(100)-oriented RhCo8 surface in I4/mmm, 7.5 Å film by r2SCAN meta-GGA => theoretical band gap 0.0 eV
Ba2ZnBi2 in Cmc21 by PET-OMat-S (machine-learned potential) => volume 40 Å³ per atom; vs measured: Ba2ZnBi2 (Ibam): volume 36.96 Å³/atom (200 K, diffraction)
La6CN2O3 in C2/m, neutral La self-interstitial (La_i), 36-atom cell, from the pure elements by PET-MAD-S 1.6 (machine-learned potential) => formation energy 6.4 eV
(101)-oriented Zr5RuCo4 surface in P4/mmm, 9.3 Å film by r2SCAN+rVV10 => work function 4.0 eV